Computed values

According to r2SCAN and r2SCAN+rVV10, monoclinic MgCd2Te3 (#9) (remark: signs depend on the cell's orientation) has a r33 (ionic) of 0.86 pm/V, a r21 (ionic) of 0.59 pm/V, a r62 (ionic) of 0.52 pm/V, a r11 (ionic) of -0.46 pm/V, a r23 (ionic) of -0.39 pm/V and a r42 (ionic) of -0.35 pm/V.

At the r2SCAN meta-GGA level, orthorhombic indium orthovanadate (InVO4) (#30) (remark: without LO-TO splitting) shows a maximum zone-center phonon frequency (no LO-TO splitting) of 883 1/cm. In experiments on InVO4 (Cmcm), the highest zone-centre phonon is 918 cm⁻¹ (Raman).

At the HSE06 hybrid DFT level, monoclinic Sr2CaWO6 shows an optical permittivity ε_opt of 3.78, an optical index n of 1.94, a Δn of 0.016, a reflectance in the transparent region below the gap of 0.103 and an electronic contribution to the polarizability of 15.9 Å³ per formula unit.

At the r2SCAN + spin-orbit coupling level, p-type transport in orthorhombic SrLaAgSe2S (#63) shows a thermoelectric power (TEP) at 300 K with doping of 1e+18 per cubic centimetre of 551 μV K⁻¹, a thermoelectric power (TEP) at 300 K with doping of 1e+19 per cubic centimetre of 355 μV K⁻¹, a thermoelectric power (TEP) at 300 K with doping of 1e+20 per cubic centimetre of 175 μV K⁻¹ and a thermoelectric power (TEP) at 300 K with doping of 1e+21 per cubic centimetre of 62 μV K⁻¹.

At the r2SCAN meta-GGA level, ZrB (R-3m) shows a plasma energy ħω_p along a of 4.4 eV and a plasma energy along the c axis of 2.0 eV.

According to r2SCAN+rVV10 and r2SCAN, monoclinic BGSe (BaGa4Se7) (#7) has an effective e33 along the optimum direction of 0.39 C/m2, a maximum longitudinal piezoelectric coefficient d33* of 9.3 pC/N, a maximum shear piezoelectric coefficient d of 14.5 pC/N, a magnitude of dh of 1.4 pC/N, a largest longitudinal open-circuit electric field per unit uniaxial stress of 73.3 mV m/N and a highest electromechanical coupling constant K² (thickness mode) of 2.0 %.

According to r2SCAN+U and HSE06, MoF3 (Pm-3m) has an εs of 4.

According to r2SCAN meta-GGA, rock-salt cerium(III) nitride (temperature: 300 K) has a 50% thermal conductivity accumulation frequency of 83 1/cm and a 90% thermal conductivity accumulation frequency of 191 1/cm.

According to r2SCAN meta-GGA, cubic Ba2LaSbO6 (#201) has a formation energy from the elements of -2.9 eV per atom.

According to HSE06 + spin-orbit coupling, electrons in MgAs4 (P41212) has a thermoelectric power (TEP) at 300 K with doping of 1e+18 per cubic centimetre of -580 μV K⁻¹, a thermoelectric power (TEP) at 300 K with doping of 1e+19 per cubic centimetre of -382 μV K⁻¹, a thermoelectric power (TEP) at 300 K with doping of 1e+20 per cubic centimetre of -188 μV K⁻¹ and a thermoelectric power (TEP) at 300 K with doping of 1e+21 per cubic centimetre of -51 μV K⁻¹.

At the r2SCAN meta-GGA level, cubic Tb3InN (#221) shows a mean Tb on-site force constant of 122 N/m, a mean In on-site force constant of 75 N/m and a mean N on-site force constant of 134 N/m.

At the r2SCAN+rVV10 and r2SCAN level, tetragonal Ba4BiAsO (#107) shows an elastic stiffness constant C11 of 65.8 GPa, an elastic stiffness constant C12 of 27.1 GPa, an elastic stiffness constant C13 of 22.0 GPa, an elastic stiffness constant C33 of 63.9 GPa, an elastic stiffness constant C44 of 17.3 GPa and an elastic stiffness constant C66 of 24.8 GPa.

According to r2SCAN + spin-orbit coupling, holes in K4GeO4 (P-1) (remark: The holes are so heavy that they may hop rather than move in bands, which the calculation assumes) has a thermoelectric power (TEP) at 600 K with doping of 1e+18 per cubic centimetre of 810 μV K⁻¹, a thermoelectric power (TEP) at 600 K with doping of 1e+19 per cubic centimetre of 612 μV K⁻¹, a thermoelectric power (TEP) at 600 K with doping of 1e+20 per cubic centimetre of 413 μV K⁻¹ and a thermoelectric power (TEP) at 600 K with doping of 1e+21 per cubic centimetre of 217 μV K⁻¹.

According to DFT (PBEsol), cubic copper manganese antimonide (MnCuSb) (#216) has a Drude plasma frequency for carriers of each spin separately of 1.5 eV, a single-spin density of states at the Fermi energy of 0.17 per eV per atom, a λe-ph (spin-up and spin-down carriers, each) of 0.25 and a transport electron-phonon coupling constant for each spin channel of 0.30.

According to r2SCAN + spin-orbit coupling, p-type transport in cubic Dy3InC (#221) (remark: The undoped crystal's own electrons and holes change the coefficient by 10 μV/K or more up to 10²⁰ per cm³ at 300 K, up to 10²⁰ at 600 K and up to 10²¹ at 900 K, and the second set's often at heavier doping and lower temperature too. Those values, of which some even have their sign reversed, hang on the overlap, and on giving electrons and holes the same relaxation time. r2SCAN can close a real gap. In the DFT code and without spin-orbit coupling, HSE06 gives these bands no gap) has a maximum PF/τ at 300 K of 7.7 ×10¹⁰ W/(m K² s), a maximum PF/τ at 600 K of 25 ×10¹⁰ W/(m K² s) and a maximum PF/τ at 900 K of 31 ×10¹⁰ W/(m K² s).

According to r2SCAN+U, Mn(BF4)2 (Pnma) has a wavenumber shift per unit pressure of the highest-lying mode of 0.6 cm-1/GPa, a −∂ln ν/∂ln V for the topmost phonon mode of 0.02 and a K0 of 40 GPa.